Calculated properties

With BEEF-vdW, we obtain for hexagonal V6BaO11 [P6_3/mmc] a net spin moment of 0.6 μ_B/atom.
With LDA, we obtain for orthorhombic Pb2V3O18Se5 [Pnma] a lattice parameter a of 16.180 angstrom, a b-axis length of 10.553 angstrom and a unit-cell parameter c of 8.870 angstrom. When it is measured, a = 17.013, b = 10.71, c = 9.059 Å (293 K, diffraction, on the paper's own axes).